Task: estimate the AM05 result for lanthanum sesquioxide (La2O3) (R-3, rhombohedral).
Answer: V/N 18.7 Å³/atom
In the lab, La2O3 (Ia-3) shows a volume of 18.62 Å³/atom (diffraction).

Q: What does GGA-PBEsol give for Cd5MgS4Se2 (Pmm2, orthorhombic)?
A: The V/N is 25.4 Å³/atom.

Q: What does r²SCAN give for Rb4I3BrF4 (Amm2)?
A: The lowest optical phonon frequency at Γ (imaginary shown as negative) is 30.64 1/cm, the average ε_∞ is 2.825 and the zero-frequency electronic refractive index (directional average) is 1.681.

Task: estimate the HSE result for Zr3In3Al2 (P-62m, hexagonal).
Answer: calculated electronic band gap 0.00 eV

Task: estimate the PET-OMat-S (machine-learned potential) result for Nb2PtPd (I4/mmm).
Answer: lowest optical phonon frequency at Γ (imaginary shown as negative) 113.5 1/cm

Task: estimate the r²SCAN result for VNiPt2 (P4/mmm, tetragonal).
Answer: lowest optical phonon frequency at Γ (imaginary shown as negative) 98.73 1/cm

Task: estimate the GGA-PBEsol result for ordered Ta1.5Nb0.5Ni (Amm2, orthorhombic).
Answer: longitudinal wave velocity of the polycrystalline aggregate 4.680 km s⁻¹, polycrystalline transverse sound velocity 2.204 km s⁻¹ and θ_D^el 298.7 K

Q: What does PET-OMAD-S (machine-learned potential) give for Sn5SSe2Te2 (R3m)?
A: The Hill-averaged shear modulus G_H is 21.82 GPa, the Young's modulus (Voigt–Reuss–Hill average) is 56.89 GPa, the C11 is 76.41 GPa, the C12 is 25.82 GPa, the C13 is 42.00 GPa and the C33 is 62.32 GPa.

Task: estimate the LDA result for TiAl5 (Cm, monoclinic).
Answer: DOS within ~0.2 eV of E_F 0.526 states/eV per atom

Q: What does GGA-PBEsol give for CaNbNO2 (P4mm, tetragonal)?
A: The lowest optical phonon frequency at Γ (imaginary shown as negative) is 124.0 1/cm, the average ε_∞ is 5.398 and the zero-frequency electronic refractive index (directional average) is 2.323.

Task: estimate the LDA result for 3R-MoTe2 (R3m) (at 3 GPa).
Answer: calculated electronic band gap 0.36 eV
When MoTe2 (2H, P63/mmc) at ambient pressure is measured, the band gap is 1.0 eV.

Q: What does MACE-MPA-0 (machine-learned potential) give for BeZnSe2 (R3m, rhombohedral)?
A: The V/N is 20.6 Å³/atom.